When rhombohedral MgS2 (magnesium sulfide) (space group No. 166) (+4.5% shear, axes [0001] and [1-100]) is calculated with GGA-PBEsol (remark: doubtful), the mean high-frequency relative permittivity is 6.290 and the orientationally averaged refractive index in the long-wavelength limit is 2.508.

We ran GW (G0W0 from PBEsol) on hexagonal YTeCl (space group No. 186) and found that its calculated min. direct gap is 3.033 eV.

When monoclinic LuLa4Sc3Si4 (lutetium lanthanum scandium silicide) (space group No. 12) is calculated with r²SCAN (remark: doubtful: it includes the strain energy of another functional's geometry), the E_f is -0.7 eV per atom.

We ran PET-MAD-S 1.6 (machine-learned potential) on rhombohedral CuGaPCl (space group No. 160) (+4.5% strain along the [0001] axis, no transverse cell relaxation) and found that its ΔE vs. the undeformed cell is 13.71 meV/atom and its σ_uniaxial (tensile > 0) is 4.737 GPa.

When Sc6NiTe2 (space group P-62m) (-1.6% uniaxial strain along [11-20]) is calculated with LDA, the mean atomic volume is 20 Å³ per atom.

When hexagonal carborundum (space group No. 194) is calculated with PET-OMat-S (machine-learned potential), the mean atomic volume is 8 Å³ per atom. Measurements on SiC (27-layer polytype, R3m) find a volume of 10.34 Å³/atom (diffraction).

When TaMoSe2Te2 (space group P-6m2) (+3.6% biaxial strain in the (0001) plane) is calculated with rev-vdW-DF2, the perpendicular strain ε⊥ along the (0001) normal is -1.976 %.

When Na3LiS4 (space group P-3m1) is calculated with LDA (remark: without LO-TO splitting), the ω_max(Γ) is 429 cm-1.

We ran GGA-PBEsol on tetragonal HfTiN2 (hafnium titanium nitride) (space group No. 123) (biaxial ε∥ = -0.5%, (100) plane) and found that its mean atomic volume is 10 Å³ per atom.

We ran r²SCAN on trigonal HfVSe4 (hafnium vanadium selenide) (space group No. 164) (biaxial ε∥ = +2%, (0001) plane) and found that its total magnetic moment per atom is 0.2 Bohr magnetons per atom.

When rhombohedral In2GaAlO6 (indium gallium aluminum oxide) (space group No. 146) (biaxial ε∥ = +3%, (11-20) plane) is calculated with GGA-PBEsol, the lattice constant c is 14.47 Å, the crystal density is 6.237 g/cm^3, the average distance from each atom to its closest neighbor is 1.970 Å, the shortest O nearest-neighbour distance is 1.889 Å, the maximum distance from O to its first-shell neighbors is 2.360 Å and the perpendicular strain ε⊥ along the (11-20) normal is -2.503 %.

We ran WC on rutile titanium(IV) oxide (space group No. 136) (remark: doubtful: it includes the strain energy of another functional's geometry) and found that its E_f is -3.1 eV per atom. In experiments on it, the formation enthalpy is -3.17 eV/atom (rutile, 298 K).

We ran PBE+U on monoclinic V3MoCu2O8 (vanadium molybdenum copper oxide) (space group No. 12) and found that its largest atomic spin magnetic moment is 1.860 μ_B.

We ran GGA-PBEsol on rhombohedral Tl3AsS3 (space group No. 160) (biaxial ε∥ = +1%, (11-20) plane) (remark: doubtful) and found that its mean high-frequency relative permittivity is 11.07 and its orientationally averaged refractive index in the long-wavelength limit is 3.328.

We ran GGA-PBE on tetragonal lead(II) titanate (biaxial ε∥ = -0.5%, (001) plane) and found that its mean atomic volume is 14 Å³ per atom. As measured, unstrained PbTiO3 (P4mm) has a volume of 12.66 Å³/atom (90 K, diffraction).

When tetragonal Ba2ZrTiO6 (barium zirconium titanium oxide) (space group No. 123) (-3% strain along the [110] axis, no transverse cell relaxation) is calculated with HSEsol, the calculated bandgap is 3.7 eV. When unstrained Ba2ZrTiO6 (alloy, Pm-3m) is measured, the band gap is 3.3 eV (diffuse reflectance).